{"formula": "Mg5LaY2", "sg": "I4/mmm", "case": "(100) surface, 5.3 Å film", "xc": "DFT-PBEsol", "work function Φ [eV]": 3.41}
{"formula": "Mg2InBi", "sg": "Pmmn", "case": "(001) surface, d_slab = 10.5 Å", "xc": "DFT (r2SCAN)", "work function Φ [eV]": 3.66}
{"formula": "Mo2CrPdN", "sg": "P4/mmm", "xc": "DFT-PBEsol", "calculated bandgap energy [eV]": 0.00}
{"formula": "Ba2Al", "sg": "C2/m", "xc": "DFT (r2SCAN)", "shortest interatomic contact [Å]": 2.754}
{"formula": "Cs2IrClBr5", "sg": "I4mm", "xc": "SCAN+rVV10", "magnetization M [μB per atom]": 0.11}
{"formula": "CrRh2", "sg": "P63/mmc", "case": "(10-10) surface, 6.9 Å film", "xc": "DFT-PBEsol", "remark": "doubtful", "γ_surf [J/m²]": 2.89}
{"formula": "ordered Hg0.4Zn0.6Se0.2S0.6Te0.2", "sg": "Pm", "xc": "DFT (r2SCAN)", "average distance from Se to its 4 nearest neighbors [Å]": 2.597, "average distance from S to its 4 nearest neighbors [Å]": 2.473}
{"formula": "TiTa4Mo5", "sg": "P4/mmm", "case": "(110) surface, 6.8 Å film", "xc": "DFT-PBEsol", "remark": "doubtful", "electronic density of states near the Fermi level (within about 0.2 eV) [states/eV per atom]": 1.012}
{"formula": "TaIr5Al4", "sg": "P4/mmm", "case": "point defect Ti_Ta, 1 in every 4 substituted", "xc": "DFT (r2SCAN)", "remark": "doubtful", "substitution energy [eV]": -0.29}
{"formula": "Pd5Sn", "sg": "Cmme", "case": "(110) surface, 9.1 Å film", "xc": "r2SCAN+SOC", "remark": "doubtful: it includes the strain energy of another functional's geometry", "γ_surf [J/m²]": 1.34}
{"formula": "M-GdNbO4", "case": "point defect Ir_Nb, 1 in every 4 substituted", "xc": "DFT (r2SCAN)", "calculated width of the largest electronic gap close to EF [eV]": 0.999, "calculated occupied-unoccupied gap [eV]": 0.388, "expt.": "undoped GdNbO4 (monoclinic fergusonite, C2/c): band gap = 4.93 eV (powder, UV-vis diffuse reflectance)"}
{"formula": "Y5S6", "sg": "C2/m", "case": "(010) surface, 11.5 Å film", "xc": "r2SCAN+SOC", "remark": "doubtful: it includes the strain energy of another functional's geometry", "γ_surf [J/m²]": 1.50}
{"formula": "LaCoC", "sg": "P21/c", "xc": "PET-OMat-S (machine-learned potential)", "shear modulus (VRH average) [GPa]": 40.92, "Hill-averaged Young's modulus [GPa]": 109.4, "Poisson's ratio (Voigt–Reuss–Hill average)": 0.337, "vL (polycrystal) [km s⁻¹]": 4.721, "transverse acoustic velocity vT in polycrystalline form [km s⁻¹]": 2.344, "Debye temperature from elastic wave velocities [K]": 313.5}
{"formula": "Rb2MoO2S2", "sg": "C2/c", "case": "Nb substituting for Mo, 1 in 4", "xc": "DFT-PBEsol", "substitution energy [eV]": -0.05}
{"formula": "In5GaP4Sb2", "sg": "C222", "case": "neutral In vacancy (site 1 of 3), 24-atom cell, from the pure elements", "xc": "DFT-PBEsol", "remark": "doubtful: it relaxed to a cell whose proportions differ from the given one's by over 8%", "formation energy [eV]": 2.11}
{"formula": "Nb8Ir", "sg": "Fmmm", "xc": "hybrid DFT (HSE06)", "remark": "doubtful: it includes the strain energy of another functional's geometry", "formation energy [eV atom⁻¹]": -0.23}